{"compound": "Cr3InMg2S8", "space_group": "R-3m, rhombohedral", "method": "r2SCAN", "atomic volume [Å³/atom]": 19.7}
{"compound": "Sn4Se4Br", "space_group": "P-3m1", "method": "r²SCAN+rVV10", "atomic volume [Å³/atom]": 28.2}
{"compound": "TaSbO4", "space_group": "Pnna, orthorhombic", "method": "HSE06+D3", "atomic volume [Å³/atom]": 13.3, "experiment": "volume = 13.37 Å³/atom (diffraction)"}
{"compound": "ZnAlSbTe", "space_group": "Pmc21", "method": "r2SCAN", "atomic volume [Å³/atom]": 29.0}
{"compound": "lanthanum arsenate", "space_group": "I4_1/amd, tetragonal", "method": "r2SCAN", "atomic volume [Å³/atom]": 15.0}
{"compound": "aluminum monotelluride", "space_group": "P-6m2, hexagonal", "method": "r2SCAN", "atomic volume [Å³/atom]": 32.7}
{"compound": "ordered Mg0.5Zn0.5S", "space_group": "Pna2_1, orthorhombic", "method": "HSE06", "atomic volume [Å³/atom]": 21.4}
{"compound": "Yb2C3N6", "space_group": "R-3c, rhombohedral", "method": "r2SCAN", "atomic volume [Å³/atom]": 15.4}
{"compound": "Ba2GdCu3O6", "space_group": "P4/mmm", "method": "r²SCAN+U", "atomic volume [Å³/atom]": 14.8}
{"compound": "BeNi3Sc2", "space_group": "P6_3/mmc, hexagonal", "method": "r2SCAN", "atomic volume [Å³/atom]": 13.1}
{"compound": "Zr5C4", "space_group": "P-1, triclinic", "method": "r2SCAN", "atomic volume [Å³/atom]": 14.6}
{"compound": "SrAlGeF", "space_group": "P3m1", "method": "r2SCAN", "atomic volume [Å³/atom]": 20.7}
{"compound": "BiSm6O12", "space_group": "R-3, rhombohedral", "method": "r²SCAN+rVV10", "atomic volume [Å³/atom]": 14.8}
{"compound": "SnRh2Sb", "space_group": "Pmc2_1, orthorhombic", "method": "r²SCAN+rVV10", "atomic volume [Å³/atom]": 18.3}
{"compound": "bismuth diselenide", "space_group": "C2/m, monoclinic", "method": "r²SCAN+D4", "atomic volume [Å³/atom]": 28.2}
{"compound": "BaRb2O2", "space_group": "Pbcn, orthorhombic", "method": "r2SCAN", "atomic volume [Å³/atom]": 25.6}
{"compound": "BaCd4Ge2", "space_group": "P42/mnm", "method": "r2SCAN", "atomic volume [Å³/atom]": 24.4}
{"compound": "Mg3Ge9B36C", "space_group": "R3m, rhombohedral", "method": "PBEsol", "atomic volume [Å³/atom]": 10.1}
{"compound": "rosiaite-type calcium metaantimonate", "method": "PBEsol", "atomic volume [Å³/atom]": 13.4, "experiment": "volume = 13.27 Å³/atom (294 K, diffraction)"}
{"compound": "Ba2CuGeSi2", "space_group": "Pmm2", "method": "r²SCAN+rVV10", "atomic volume [Å³/atom]": 25.3}
{"compound": "V2Au2O7", "space_group": "C2/c, monoclinic", "method": "r²SCAN+U", "atomic volume [Å³/atom]": 16.2}
{"compound": "PtSc2Ge", "space_group": "Amm2, orthorhombic", "method": "r2SCAN", "atomic volume [Å³/atom]": 18.9}
{"compound": "Ho2GeCl2", "space_group": "P-3m1", "method": "HSE06", "atomic volume [Å³/atom]": 28.6}
{"compound": "InAsTe", "space_group": "Pnma, orthorhombic", "method": "rev-vdW-DF2", "atomic volume [Å³/atom]": 30.2}
{"compound": "Mg4As2O9", "space_group": "P-3c1, trigonal", "method": "HSE06", "atomic volume [Å³/atom]": 9.7}
{"compound": "hcp yttrium", "space_group": "P6_3/mmc, hexagonal", "method": "r2SCAN", "atomic volume [Å³/atom]": 33.7, "experiment": "volume = 33.79 Å³/atom (diffraction)"}
{"compound": "K2NaCrF6", "space_group": "Fm-3m", "method": "r²SCAN+U", "atomic volume [Å³/atom]": 14.0, "experiment": "volume = 14.17 Å³/atom (293 K, diffraction)"}
{"compound": "Hf5BN4", "space_group": "I4/m, tetragonal", "method": "r2SCAN", "atomic volume [Å³/atom]": 12.0}
{"compound": "ScV15O24", "space_group": "P1", "method": "r²SCAN+U", "atomic volume [Å³/atom]": 10.2}
{"compound": "alpha-tin monosulfide", "space_group": "Pnma, orthorhombic", "method": "r²SCAN+rVV10", "atomic volume [Å³/atom]": 24.6, "experiment": "volume = 24.54 Å³/atom (diffraction)"}
{"compound": "Cu3Ho3Sb4", "space_group": "I-43d, cubic", "method": "r2SCAN", "atomic volume [Å³/atom]": 21.5}
{"compound": "GaPt2Mg4Ge", "space_group": "P4/mmm, tetragonal", "method": "r2SCAN", "atomic volume [Å³/atom]": 16.5}